{"compound": "monoclinic InN₆Sc₂Y₃", "space_group": "Cm", "method": "SevenNet-0 (machine-learned potential)", "compression modulus [GPa]": 161}
{"compound": "trigonal CdCl₆Ge₂", "space_group": "P-3m1", "method": "rVV10", "compression modulus [GPa]": 23}
{"compound": "Pd", "space_group": "Fm-3m", "method": "CHGNet 0.3.0 (machine-learned potential)", "compression modulus [GPa]": 161, "observed": "bulk modulus = 180 GPa (fcc)"}
{"compound": "monoclinic CoGePtSi", "space_group": "Pm", "method": "PET-OMat-S (machine-learned potential)", "compression modulus [GPa]": 163}
{"compound": "ReNb", "space_group": "Pm-3m", "system": "at 4 GPa", "method": "PET-OMat-S (machine-learned potential)", "compression modulus [GPa]": 277}
{"compound": "open-framework Si (Si24)", "space_group": "Cmcm", "method": "GGA-PBE", "compression modulus [GPa]": 77, "observed": "bulk modulus = 91 GPa (powder, synchrotron X-ray diffraction in a diamond anvil cell)"}
{"compound": "rhombohedral Al₅As₃P₂", "space_group": "R3m", "method": "PBE+D3(BJ)", "compression modulus [GPa]": 78}
{"compound": "trigonal SSeTeZn₃", "space_group": "P3m1", "method": "GGA-PBEsol", "compression modulus [GPa]": 62}
{"compound": "CaMgSc4Se8", "space_group": "F-43m", "method": "PET-OMat-S (machine-learned potential)", "compression modulus [GPa]": 54}
{"compound": "monoclinic O₈ScTa₂Y", "space_group": "P2", "method": "SevenNet-l3i5+D3(BJ) (machine-learned potential)", "compression modulus [GPa]": 132}
{"compound": "rhombohedral AgAl₂Ni", "space_group": "R3m", "method": "PET-OMat-S (machine-learned potential)", "compression modulus [GPa]": 104}
{"compound": "rhombohedral Ni₃O₆S", "space_group": "R3", "method": "MACE-MPA-0 (machine-learned potential)", "remark": "not the ground state", "compression modulus [GPa]": 225}